{"formula": "trigonal Ca₂CdTe₃", "sg": "P3̄m1", "case": "using the Ca₂MgTe₃ cell parameters", "xc": "r2SCAN meta-GGA", "remark": "without LO-TO splitting", "ω_max(Γ) [cm-1]": 228}
{"formula": "rhombohedral MgHgS₂", "sg": "R3m", "case": "P = 3 GPa", "xc": "r2SCAN meta-GGA", "remark": "without LO-TO splitting", "ω_max(Γ) [cm-1]": 359}
{"formula": "tetragonal KNaTl₂Si₂", "sg": "P4mm", "xc": "DFT (PBEsol)", "remark": "without LO-TO splitting", "ω_max(Γ) [cm-1]": 232}
{"formula": "tetragonal NaAlS₂", "sg": "I4̄2d", "xc": "r2SCAN meta-GGA", "remark": "without LO-TO splitting", "ω_max(Γ) [cm-1]": 451}
{"formula": "orthorhombic In₂Ga₂N₃As", "sg": "Pmm2", "case": "(010) biaxial strain, ε = +1.2%", "xc": "r2SCAN meta-GGA", "remark": "without LO-TO splitting", "ω_max(Γ) [cm-1]": 551}
{"formula": "ZrPtSe3Te", "sg": "P3m1", "xc": "rVV10", "remark": "without LO-TO splitting", "ω_max(Γ) [cm-1]": 234}
{"formula": "Mg2NF", "sg": "I41/amd", "xc": "DFT (PBEsol)", "remark": "without LO-TO splitting", "ω_max(Γ) [cm-1]": 566}
{"formula": "monoclinic niobium diarsenide (NbAs₂)", "sg": "C2/m", "case": "(001) biaxial strain, ε = +1%", "observed": "unstrained NbAs2 (monoclinic, C2/m): highest zone-centre phonon 300 cm⁻¹ (single crystal, 10 K, polarized Raman scattering)", "xc": "r2SCAN meta-GGA", "remark": "without LO-TO splitting", "ω_max(Γ) [cm-1]": 283}
{"formula": "rhombohedral Be₃HgS₃Se", "sg": "R3m", "xc": "DFT (PBEsol)", "remark": "without LO-TO splitting", "ω_max(Γ) [cm-1]": 618}
{"formula": "L12 TiPd3", "sg": "Pm-3m", "case": "+0.75% biaxial strain in the (111) plane", "xc": "SevenNet-l3i5 (machine-learned potential)", "remark": "without LO-TO splitting", "ω_max(Γ) [cm-1]": 213}
{"formula": "trigonal ZnIr₂Sn₂", "sg": "P3̄m1", "case": "using the MgIr₂Sn₂ cell parameters", "xc": "HSE06 hybrid DFT", "remark": "without LO-TO splitting", "ω_max(Γ) [cm-1]": 202}
{"formula": "rhombohedral lanthanum aluminate", "sg": "R3̄c", "xc": "DFT (PBEsol)", "remark": "without LO-TO splitting", "ω_max(Γ) [cm-1]": 755}
{"formula": "tetragonal hafnium disulfide (HfS₂)", "sg": "I4/m", "observed": "HfS2 (P-3m1): highest zone-centre phonon 336 cm⁻¹ (single crystal, Raman scattering)", "xc": "DFT (PBEsol)", "remark": "without LO-TO splitting", "ω_max(Γ) [cm-1]": 394}
{"formula": "tetragonal Ta₂Mo", "sg": "P4/nmm", "xc": "EAM (force field)", "remark": "without LO-TO splitting", "ω_max(Γ) [cm-1]": 194}
{"formula": "cubic Ti₂MoAu", "sg": "Fm3̄m", "xc": "EAM (force field)", "remark": "without LO-TO splitting", "ω_max(Γ) [cm-1]": 210}
{"formula": "LaFBr2", "sg": "P63/mmc", "xc": "r²SCAN+D3(BJ)", "remark": "without LO-TO splitting", "ω_max(Γ) [cm-1]": 309}
{"formula": "orthorhombic Mg₄NiRh", "sg": "Cmmm", "case": "-3% biaxial (010) strain at constant perpendicular cell length", "xc": "HSE06 hybrid DFT", "remark": "without LO-TO splitting", "ω_max(Γ) [cm-1]": 340}
{"formula": "rhombohedral KSc₂FeO₆", "sg": "R3̄", "case": "using the KLa₂FeO₆ cell parameters", "xc": "DFT (PBEsol)", "remark": "without LO-TO splitting", "ω_max(Γ) [cm-1]": 636}
{"formula": "orthorhombic BaPdZn₂Ga", "sg": "Imm2", "case": "P = 2 GPa", "xc": "MACE-MPA-0 (machine-learned potential)", "remark": "without LO-TO splitting", "ω_max(Γ) [cm-1]": 170}
{"formula": "SrIrZn2", "sg": "R3m", "xc": "DFT (PBEsol)", "remark": "without LO-TO splitting", "ω_max(Γ) [cm-1]": 233}
{"formula": "rhombohedral Sr₂AuZn", "sg": "R3m", "xc": "DFT (PBEsol)", "remark": "without LO-TO splitting", "ω_max(Γ) [cm-1]": 171}
{"formula": "orthorhombic VGa", "sg": "Cmcm", "case": "(001) biaxial strain, ε = -1.5%", "xc": "DFT (PBEsol)", "remark": "without LO-TO splitting", "ω_max(Γ) [cm-1]": 328}
{"formula": "SbNS2Cl6", "sg": "Immm", "xc": "rVV10", "remark": "without LO-TO splitting", "ω_max(Γ) [cm-1]": 1465}
{"formula": "monoclinic MgCd₂HgSSe₃", "sg": "Pm", "xc": "DFT (PBEsol)", "remark": "without LO-TO splitting", "ω_max(Γ) [cm-1]": 313}